Computed values

compound  symmetry  case  theory  remark  result  measured
ordered Si$_{0.5}$Ge$_{0.5}$O$_2$  P2$_1$  -  r²SCAN  -  energy of formation -2.4 eV per atom  -
molybdenum tin telluride (MoSnTe$_4$)  P$\bar{6}$m2  -  TPSS  doubtful: it includes the strain energy of another functional's geometry  energy of formation -0.1 eV per atom  -
hafnium niobium titanium oxide (Hf$_2$NbTiO$_8$)  I$\bar{4}$2m  -  HSE06  -  largest spin moment on one atom 0.803 μB  -
ScAlN2  P4/mmm  +2% biaxial strain in the (001) plane, other dimensions held  rSCAN  -  calculated band gap 1.3 eV  -
WMoS$_2$Se$_2$  P$\bar{3}$m1  -0.5% uniaxial strain along [1-100]  PBEsol  doubtful  mean electron mass 0.66 electron masses  -
ordered MoS$_{0.5}$Se$_{1.5}$  P3m1  +0.75% biaxial strain in the (0001) plane  LDA  -  energy relative to the unstrained cell 1.543 meV/atom; mean in-plane stress, positive in tension 1.855 GPa  -
InGaZnO4  R3m  -1.6% biaxial strain in the (0001) plane  RPBE  -  mean electron mass 0.20 electron masses  unstrained InGaZnO4 (amorphous): electron mass = 0.34 m_e
cubic perovskite CsCdF3  Pm-3m  -  PET-OMat-S (machine-learned potential)  -  shear modulus (Hill average) 23.79 GPa; Young's modulus (Hill average) 62.11 GPa; elastic constant C11 92.51 GPa; elastic constant C12 33.53 GPa; elastic constant C44 20.60 GPa; Poisson's ratio (Hill average) 0.305  shear modulus = 28.5 GPa (single crystal), C11 = 107.8 GPa (elastic wave velocities), C12 = 40.5 GPa (elastic wave velocities), C44 = 25 GPa (elastic wave velocities), Poisson's ratio = 0.307 (perovskite (cubic), 298 K, Hill average from single-crystal constants, ultrasonic pulse)